Computed values

Calculations on a freestanding sheet of boron nitride (BN) (P-6m2, #187) (N = 2 layers) with GLLB-SC yield a calculated direct band gap of 7.740 eV. In the lab, BN (hexagonal (layered), P63/mmc) shows a smallest direct gap of 6.42 eV (film, 300 K, photocurrent excitation spectroscopy).